| compound | symmetry | system | functional | remark | result | experiment |
|---|---|---|---|---|---|---|
| Sr2CoGe2O7 | P-421m | neutral Co-on-Sr antisite, 48-atom cell | HSE06 | - | theoretical largest spacing between adjacent energy levels near the Fermi level 2.971 eV; theoretical energy gap between occupied and unoccupied states 2.971 eV; total spin magnetic moment of the cell 15 μB; maximum spin magnetic moment on a single atom 2.642 μB | - |
| HfTaPd6 | P63/mmc | neutral Hf vacancy, 48-atom cell | r2SCAN+D3(BJ)-ATM | - | near-Fermi-level density of states (DOS, window half-width ≈ 0.4 eV) 0.287 states/eV per atom | - |
| RuSbP | Pmn2_1, no. 31 | - | HSE06 | - | theoretical bandgap 0.6 eV | - |
| Ca2AuN | Cmcm, no. 63 | (110) surface plane, thickness t = 3.4 Å | r2SCAN+D4 | - | ionization energy 2.7 eV | - |
| MoSCl3 | P-1, no. 2 | - | LDA | - | maximum spin magnetic moment on a single atom 0.910 μB | - |
| In2GaSe3 | C2/m, no. 12 | point defect Cd_In (next to 1 In and 3 Se), substituted fraction x = 1/12 | HSE06+D3(BJ) | doubtful: it includes the strain energy of another functional's geometry | substitutional energy 1.2 eV | - |
| CrMn2Co | P4/mmm | - | PBEsol | doubtful | net spin moment 1.2 Bohr magnetons per atom | - |
| TiAuAl | F-43m, no. 216 | - | PET-OMat-S+D3(BJ) (machine-learned potential) | - | bulk modulus 123 GPa | - |
| RhPd | - | thin film exposing the (0001) face, thickness ≈ 9 Å, indexed as {0001} in the underlying hexagonal cell, Au substituted for the outermost Pd | HSE06 | - | near-Fermi-level density of states (DOS, window half-width ≈ 0.2 eV) 0.639 states/eV per atom | - |
| Ba3CaFe2O9 | P-3m1, no. 164 | - | DD-PBE0 | - | theoretical largest spacing between adjacent energy levels near the Fermi level 1.748 eV; theoretical energy gap between occupied and unoccupied states 1.748 eV; maximum spin magnetic moment on a single atom 2.373 μB | - |
| AuSb | Pnma, no. 62 | - | SevenNet-l3i5 (machine-learned potential) | - | E_form 0.0 eV atom⁻¹ | - |
| Zr2NiPdBi2 | Pmm2, no. 25 | - | SevenNet-0 (machine-learned potential) | doubtful: it includes the strain energy of another functional's geometry | mixing enthalpy with respect to Pmma ZrNiBi and Pmma ZrPdBi 15.34 meV/atom | - |
| ScCoPtGa | F-43m, no. 216 | (110) surface plane, thickness t = 8.7 Å | PBEsol | - | near-Fermi-level density of states (DOS, window half-width ≈ 0.2 eV) 0.560 states/eV per atom; spin polarization near the Fermi level 12.43 %; maximum spin magnetic moment on a single atom 0.686 μB | - |
| Cu3Mo2O9 | P-1, no. 2 | - | HSE06 | - | theoretical largest spacing between adjacent energy levels near the Fermi level 3.140 eV; theoretical energy gap between occupied and unoccupied states 3.140 eV; maximum spin magnetic moment on a single atom 0.760 μB | Cu3Mo2O9 (monoclinic P2_1/m, P21/m): ordered moment 0.69 μB (for Cu, 1.6 K, neutron powder diffraction) |
| BaW4O12 | Im-3m, no. 229 | point defect Mo_W, substituted fraction x = 1/8 | HSE12s | - | near-Fermi-level density of states (DOS, window half-width ≈ 0.4 eV) 0.155 states/eV per atom | - |
| CdGeTeO6 | P312, no. 149 | neutral point defect Cd_i, 27-atom cell, μi = μi(pure element) | HSE06 | - | defect formation energy 3.3 eV | - |
| Ca2PdO4 | Fd-3m, no. 227 | - | N12 | doubtful: the cell is unstable against strain in DFT | elastic tensor component C11 -402.1 GPa; elastic tensor component C12 370.1 GPa; elastic tensor component C44 28.82 GPa | - |
| Mg2Si (magnesium silicide) | P-62m, no. 189 | - | v2-sregTM | - | near-Fermi-level density of states (DOS, window half-width ≈ 0.4 eV) 0.227 states/eV per atom | - |
| YCuSe2 | P3m1, no. 156 | neutral point defect V_Se (4-fold site), 36-atom supercell | HSE06 | doubtful | theoretical energy gap between occupied and unoccupied states 2.179 eV | - |
| Ni | Fm-3m | Re substituting for Ni, 1 in 27 | MACE-MPA-0 (machine-learned potential) | - | substitutional energy 0.1 eV | - |
| NaLiZnSe2 | C2/m, no. 12 | (010) surface plane, thickness t = 6.1 Å | HSE06 | - | surface formation energy 0.5 J m⁻² | - |
| Hf3Ti3Si4 | Amm2, no. 38 | - | PET-MAD-S 1.6 (machine-learned potential) | - | bulk modulus 125 GPa | - |
| Co4Ni5 | I4/mmm, no. 139 | - | r2SCAN | - | a 7.412 Å; c 3.474 Å; calculated density 9.210 g/cm^3; mean nearest-neighbour (NN) spacing 2.440 Å; minimum nearest-neighbour distance 2.423 Å | - |
| BaWO4 | C2/c | Si substituting for O, 1 in 16 | DD-RSH-CAM | - | theoretical energy gap between occupied and unoccupied states 3.321 eV | - |
| B2 PdCu | - | point defect Re_Cu, substituted fraction x = 1/16 | MACE-MPA-0 (machine-learned potential) | - | substitutional energy 1.0 eV | - |
| Cd2Hf2Pt3 | Cm | - | r2SCAN+SOC | - | theoretical bandgap 0.0 eV | - |
| SrAg2Al3 | P6/mmm, no. 191 | point defect Au_Ag, substituted fraction x = 1/12 | r2SCAN+SOC | doubtful: it includes the strain energy of another functional's geometry | substitutional energy -0.9 eV | - |
| Hf2TaS2Se4 | P3m1, no. 156 | neutral point defect V_S (next to 3 Ta), 36-atom supercell | r2SCAN+D3(BJ) | - | near-Fermi-level density of states (DOS, window half-width ≈ 0.4 eV) 0.214 states/eV per atom | - |
| In3Al3SeSTe4 | Cm | - | HSE06+D3 | - | theoretical bandgap 2.0 eV | - |
| KGeNO | Pca2_1, no. 29 | (100) surface plane, thickness t = 5.7 Å | r2SCAN+rVV10 | - | surface formation energy 1.0 J m⁻² | - |
| GaAlP2 | C2 | In substituting for Al (site 2 of 4), 1 in 8 | r2SCAN | - | a 7.773 Å; unit-cell parameter b 21.93 Å; c 5.497 Å; ⟨d⟩ from the doped site to its 4 NNs 2.509 Å; per-atom volume change ΔV/V0 1.407 % | - |
| Y2Hf3Zn2 | R3m | In substituting for Zn (next to 4 Hf, 4 Y and 3 Zn), 1 in 8 | HSE06 | - | near-Fermi-level density of states (DOS, window half-width ≈ 0.4 eV) 0.546 states/eV per atom | - |